Relaxed structures from a DFT study of As on O's site in Ga2O3 (R-3c); As relaxed off the site, like an interstitial beside a vacancy

They can include metastable forms, forms that only their symmetry keeps from distorting, and reference structures, such as a clean host or a free molecule. Many lattices were held, and may come from another functional.

A supercell with the defect (1 As, 32 Ga and 47 O atoms, charge +5), relaxed in r2SCAN:
80
Lattice="-4.9964 -8.6539 0 -9.9927 0 0 -4.9964 -2.8846 -8.9768" pbc="T T T"
Ga -14.967 -8.643 -8.681
Ga -9.964 -8.566 -8.653
Ga -7.567 -4.308 -8.673
Ga -5.034 -2.826 -8.661
Ga -12.494 -4.338 -8.595
O -14.008 -10.091 -7.868
O -9.008 -10.067 -7.88
O -11.711 -8.761 -7.922
O -16.734 -8.698 -7.927
O -14.223 -7.012 -7.88
O -6.5 -5.724 -7.929
O -6.764 -2.742 -7.915
O -9.235 -7.046 -7.795
O -11.523 -5.743 -7.779
O -9.24 -4.441 -7.793
O -11.747 -2.731 -7.849
O -14.198 -4.182 -7.604
Ga -12.475 -7.235 -7.03
Ga -7.483 -7.129 -7.03
Ga -9.994 -2.869 -7.015
Ga -17.388 -9.928 -6.61
Ga -12.489 -10.14 -6.511
Ga -14.981 -5.817 -6.491
Ga -9.991 -5.777 -6.279
As -4.641 -2.986 -5.791
O -10.732 -10.28 -5.657
O -15.775 -10.239 -5.656
O -13.214 -8.541 -5.669
O -15.988 -7.209 -5.661
O -8.271 -8.574 -5.629
O -10.976 -7.256 -5.578
O -13.265 -5.865 -5.607
O -8.221 -5.888 -5.574
O -5.786 -4.27 -5.6
O -10.79 -4.192 -5.565
O -8.466 -2.888 -5.61
Ga -14.977 -8.659 -4.953
Ga -9.973 -8.69 -4.742
Ga -7.513 -4.294 -4.698
Ga -12.41 -4.482 -4.62
Ga -12.464 -7.29 -4.21
Ga -7.495 -7.191 -4.202
Ga -10.005 -2.897 -4.207
O -6.521 -8.672 -3.447
O -14.229 -7.352 -3.449
O -9.228 -7.375 -3.368
O -4.012 -4.335 -3.358
O -11.756 -3.007 -3.365
O -4.233 -1.363 -3.392
O -9.233 -1.324 -3.43
O -11.519 -8.705 -3.333
O -11.75 -5.713 -3.313
O -6.727 -5.657 -3.312
O -9.021 -4.318 -3.341
O -6.785 -3.019 -3.291
Ga -5.025 -2.899 -2.667
Ga -9.979 -5.794 -2.559
Ga -4.979 -5.834 -2.582
Ga -2.501 -1.397 -2.599
Ga -7.563 -1.441 -2.526
Ga -15.002 -8.665 -2.255
Ga -9.985 -8.616 -1.936
Ga -12.487 -4.358 -1.891
Ga -7.549 -4.319 -1.899
O -8.232 -8.821 -1.154
O -10.761 -4.489 -1.155
O -5.716 -4.324 -1.196
O -3.37 -2.769 -1.202
O -5.908 -1.518 -1.195
O -5.72 -7.212 -1.069
O -10.737 -7.085 -1.118
O -13.535 -5.769 -1.129
O -8.499 -5.758 -1.118
O -13.37 -8.755 -1.035
O -8.269 -2.692 -1.037
O -10.846 -1.339 -1.017
Ga -12.46 -7.168 -0.375
Ga -10.038 -2.97 -0.372
Ga -7.549 -7.198 -0.333
Ga -5.02 -2.851 -0.033

A supercell with the defect (1 As, 64 Ga and 95 O atoms, charge +5), relaxed in r2SCAN:
160
Lattice="9.9927 -5.7693 -4.4884 0 11.5386 -4.4884 9.9927 5.7693 4.4884" pbc="T T T"
Ga 9.942 5.85 -8.585
O 10.817 4.54 -7.518
Ga 12.643 7.389 -6.579
Ga 9.969 2.793 -6.457
Ga 7.493 7.179 -6.481
As 10.405 5.62 -5.802
O 9.302 6.996 -5.676
O 11.709 0.168 -5.623
O 8.992 1.417 -5.611
O 6.754 2.766 -5.606
O 11.706 2.816 -5.592
O 9.224 4.366 -5.58
O 14.219 4.459 -5.598
O 6.535 5.77 -5.603
O 4.238 7.095 -5.602
O 14.242 7.101 -5.616
O 11.729 8.732 -5.62
O 6.755 8.754 -5.615
O 9.021 10.053 -5.606
O 13.993 10.088 -5.615
Ga 9.973 0.004 -4.775
Ga 10.009 8.625 -4.753
Ga 5.012 8.662 -4.793
Ga 14.995 8.665 -4.769
Ga 7.464 4.34 -4.719
Ga 12.612 4.188 -4.623
Ga 9.967 -2.784 -4.164
Ga 7.474 1.437 -4.182
Ga 12.467 1.401 -4.188
Ga 4.981 5.785 -4.194
Ga 15.016 5.772 -4.19
Ga 7.512 10.085 -4.204
Ga 12.507 10.096 -4.179
Ga 17.431 10.05 -4.162
Ga 2.565 10.131 -4.141
O 10.982 -4.256 -3.381
O 8.241 -3.034 -3.368
O 10.754 -1.276 -3.36
O 8.466 -0.01 -3.356
O 13.47 0.014 -3.363
O 5.724 1.311 -3.369
O 10.74 1.294 -3.362
O 3.251 3.04 -3.365
O 8.23 3.016 -3.355
O 15.981 4.31 -3.368
O 13.237 5.621 -3.415
O 3.248 5.664 -3.366
O 10.828 7.306 -3.403
O 15.753 7.347 -3.368
O 0.771 7.417 -3.383
O 5.719 7.358 -3.36
O 8.505 8.624 -3.389
O 18.512 8.649 -3.379
O 13.497 8.665 -3.366
O 10.765 9.939 -3.359
O 5.762 9.964 -3.366
O 15.728 9.962 -3.358
O 18.19 11.642 -3.39
O 8.255 11.676 -3.38
O 13.24 11.664 -3.35
O 15.957 12.969 -3.372
O 15.721 1.31 -3.345
O 13.238 2.958 -3.294
O 5.967 4.346 -3.35
O 10.977 4.288 -3.344
O 8.204 5.664 -3.345
O 3.475 8.684 -3.346
O 3.258 11.725 -3.308
O 10.981 12.972 -3.322
Ga 9.974 5.773 -2.764
Ga 4.98 2.895 -2.557
Ga 12.57 7.229 -2.562
Ga 7.431 7.257 -2.558
Ga 9.991 11.521 -2.551
Ga 7.475 -1.459 -2.537
Ga 12.481 -1.374 -2.529
Ga 9.958 2.808 -2.549
Ga 15.006 2.877 -2.507
Ga 2.522 7.231 -2.536
Ga 17.478 7.195 -2.533
Ga 5.033 11.539 -2.537
Ga 14.974 11.537 -2.525
Ga 5.005 0.011 -1.952
Ga 2.507 4.375 -1.959
Ga 7.48 12.971 -1.97
Ga 9.967 -0.022 -1.927
Ga 14.964 0.006 -1.938
Ga 7.421 4.337 -1.924
Ga 12.499 4.252 -1.861
Ga 17.474 4.332 -1.946
Ga 4.997 8.665 -1.947
Ga 10.035 8.704 -1.936
Ga 15.006 8.663 -1.926
Ga 12.492 12.98 -1.92
O 9.26 4.326 -1.252
O 9.14 7.11 -1.281
O 16.736 -0.165 -1.156
O 1.48 2.926 -1.157
O 11.622 5.852 -1.239
O 3.982 -1.4 -1.098
O 11.715 -0.151 -1.102
O 6.735 -0.146 -1.123
O 4.238 1.58 -1.129
O 9.224 1.592 -1.105
O 14.228 1.572 -1.092
O 6.511 2.879 -1.112
O 11.476 2.851 -1.076
O 16.498 2.892 -1.123
O 4.238 4.212 -1.14
O 14.225 4.196 -1.101
O 19.215 4.165 -1.123
O 6.732 5.931 -1.089
O 16.721 5.899 -1.119
O 3.993 7.243 -1.107
O 13.988 7.186 -1.129
O 6.769 8.514 -1.119
O 11.756 8.513 -1.11
O 9.232 10.217 -1.121
O 14.24 10.235 -1.112
O 6.505 11.535 -1.123
O 11.492 11.552 -1.106
O 9.206 12.811 -1.14
O 6.782 14.571 -1.122
O 11.725 14.609 -1.056
O 1.612 -0.067 -0.968
O 19.245 1.42 -0.997
O 9.2 15.977 -0.91
Ga 2.514 1.543 -0.365
Ga 9.97 14.309 -0.368
Ga 7.481 1.421 -0.303
Ga 12.496 1.407 -0.268
Ga 17.395 1.436 -0.308
Ga 4.966 5.784 -0.3
Ga 14.994 5.761 -0.286
Ga 7.501 10.1 -0.291
Ga 12.5 10.117 -0.301
Ga 9.995 5.767 -0.172
Ga 10.015 2.827 0.314
Ga 5.018 2.903 0.261
Ga 14.966 2.88 0.325
Ga 7.424 7.212 0.315
Ga 12.52 7.262 0.294
Ga 9.993 11.531 0.295
O 5.991 1.464 1.122
O 3.255 2.839 1.057
O 8.289 2.82 1.145
O 10.764 4.442 1.13
O 5.715 4.469 1.103
O 15.714 4.457 1.137
O 8.462 5.756 1.118
O 13.401 5.778 1.133
O 10.754 7.097 1.118
O 8.285 8.721 1.121
O 10.986 10.128 1.113
O 8.261 11.391 1.126
O 13.235 2.742 1.154
Ga 7.398 4.326 1.914
Ga 10.02 8.717 1.929
Ga 12.523 4.296 1.965
Ga 9.994 5.765 2.361

A supercell with the defect (1 As, 32 Ga and 47 O atoms, charge +5), relaxed in HSE06:
80
Lattice="-4.9859 -8.6358 0 -9.9717 0 0 -4.9859 -2.8786 -8.9693" pbc="T T T"
Ga -14.936 -8.622 -8.657
Ga -7.552 -4.294 -8.652
Ga -5.035 -2.784 -8.658
Ga -9.94 -8.528 -8.631
Ga -12.467 -4.307 -8.572
O -8.982 -10.024 -7.881
O -16.694 -8.668 -7.904
O -11.681 -8.73 -7.913
O -14.197 -6.983 -7.855
O -6.484 -5.705 -7.904
O -6.756 -2.728 -7.912
O -13.98 -10.06 -7.848
O -9.215 -7.014 -7.779
O -11.51 -5.715 -7.761
O -9.22 -4.422 -7.778
O -11.72 -2.718 -7.818
O -14.186 -4.08 -7.522
Ga -12.445 -7.216 -7.019
Ga -7.471 -7.106 -7.014
Ga -9.966 -2.857 -6.998
Ga -17.34 -9.894 -6.59
Ga -12.443 -10.126 -6.494
Ga -14.958 -5.829 -6.448
Ga -9.967 -5.766 -6.249
As -4.589 -3.029 -5.83
O -10.67 -10.291 -5.687
O -13.179 -8.528 -5.658
O -15.735 -10.216 -5.638
O -8.253 -8.561 -5.611
O -15.956 -7.212 -5.637
O -10.946 -7.247 -5.565
O -8.201 -5.875 -5.555
O -13.237 -5.846 -5.591
O -5.752 -4.284 -5.56
O -8.436 -2.882 -5.591
O -10.763 -4.188 -5.541
Ga -14.933 -8.65 -4.945
Ga -9.951 -8.698 -4.742
Ga -7.486 -4.284 -4.683
Ga -12.38 -4.472 -4.601
Ga -12.43 -7.279 -4.195
Ga -7.483 -7.18 -4.177
Ga -9.981 -2.896 -4.185
O -6.515 -8.662 -3.428
O -9.212 -7.359 -3.354
O -14.194 -7.345 -3.434
O -4.237 -1.362 -3.367
O -9.211 -1.328 -3.408
O -11.498 -8.695 -3.329
O -11.722 -5.704 -3.304
O -6.71 -5.652 -3.291
O -9.001 -4.31 -3.321
O -3.999 -4.332 -3.33
O -11.731 -2.997 -3.349
O -6.776 -3.012 -3.263
Ga -5.018 -2.903 -2.676
Ga -9.959 -5.783 -2.551
Ga -4.965 -5.829 -2.576
Ga -2.511 -1.396 -2.595
Ga -7.545 -1.435 -2.509
Ga -14.978 -8.655 -2.249
Ga -9.969 -8.595 -1.922
Ga -12.468 -4.344 -1.873
Ga -7.533 -4.305 -1.874
O -5.706 -4.298 -1.18
O -3.36 -2.755 -1.189
O -5.907 -1.5 -1.175
O -8.219 -8.797 -1.145
O -5.714 -7.197 -1.069
O -10.722 -7.07 -1.106
O -13.508 -5.751 -1.12
O -8.484 -5.738 -1.101
O -10.747 -4.476 -1.143
O -13.344 -8.733 -1.011
O -8.261 -2.678 -1.004
O -10.811 -1.328 -0.986
Ga -12.44 -7.142 -0.365
Ga -10.03 -2.966 -0.368
Ga -7.54 -7.179 -0.329
Ga -5.018 -2.826 -0.023

A supercell with the defect (1 As, 32 Ga and 47 O atoms, charge +5), relaxed in PBEsol:
80
Lattice="-5.0039 -8.667 0 -10.0078 0 0 -5.0039 -2.889 -8.9679" pbc="T T T"
Ga -14.989 -8.654 -8.651
Ga -9.978 -8.578 -8.623
Ga -12.513 -4.339 -8.565
Ga -7.578 -4.312 -8.646
Ga -5.045 -2.828 -8.636
O -9.024 -10.083 -7.85
O -11.729 -8.77 -7.906
O -16.762 -8.709 -7.908
O -14.247 -7.015 -7.858
O -6.507 -5.73 -7.911
O -6.776 -2.743 -7.893
O -14.026 -10.103 -7.848
O -9.251 -7.051 -7.774
O -11.539 -5.745 -7.758
O -9.252 -4.448 -7.771
O -11.764 -2.729 -7.827
O -14.214 -4.17 -7.561
Ga -12.493 -7.242 -7.02
Ga -7.494 -7.135 -7.02
Ga -10.005 -2.871 -7.003
Ga -17.408 -9.936 -6.584
Ga -12.503 -10.154 -6.486
Ga -15.005 -5.825 -6.459
Ga -10.004 -5.785 -6.25
As -4.624 -2.989 -5.785
O -13.231 -8.548 -5.653
O -15.794 -10.255 -5.638
O -10.752 -10.289 -5.636
O -8.283 -8.584 -5.611
O -10.995 -7.264 -5.56
O -16.015 -7.22 -5.642
O -13.283 -5.872 -5.589
O -8.23 -5.898 -5.556
O -5.792 -4.279 -5.579
O -8.479 -2.89 -5.592
O -10.802 -4.195 -5.547
Ga -14.996 -8.671 -4.949
Ga -9.99 -8.703 -4.736
Ga -7.521 -4.298 -4.689
Ga -12.422 -4.488 -4.607
Ga -12.482 -7.3 -4.186
Ga -7.506 -7.201 -4.177
Ga -10.017 -2.9 -4.182
O -6.531 -8.688 -3.436
O -14.253 -7.361 -3.436
O -9.243 -7.387 -3.352
O -4.239 -1.367 -3.387
O -9.244 -1.32 -3.417
O -11.534 -8.716 -3.316
O -11.769 -5.719 -3.295
O -6.739 -5.663 -3.293
O -9.031 -4.323 -3.325
O -4.016 -4.341 -3.347
O -11.772 -3.011 -3.348
O -6.8 -3.023 -3.275
Ga -5.035 -2.903 -2.677
Ga -9.993 -5.801 -2.552
Ga -4.987 -5.839 -2.574
Ga -2.51 -1.399 -2.594
Ga -7.573 -1.44 -2.514
Ga -15.027 -8.677 -2.242
Ga -10.001 -8.627 -1.913
Ga -12.508 -4.361 -1.866
Ga -7.557 -4.323 -1.875
O -5.722 -4.331 -1.185
O -3.371 -2.768 -1.191
O -5.921 -1.514 -1.181
O -8.243 -8.835 -1.144
O -5.729 -7.219 -1.058
O -10.751 -7.092 -1.103
O -13.557 -5.776 -1.113
O -8.515 -5.764 -1.103
O -10.776 -4.496 -1.143
O -13.387 -8.768 -1.019
O -8.281 -2.69 -1.018
O -10.86 -1.339 -0.999
Ga -12.479 -7.178 -0.371
Ga -10.054 -2.973 -0.369
Ga -7.559 -7.208 -0.33
Ga -5.029 -2.851 -0.028
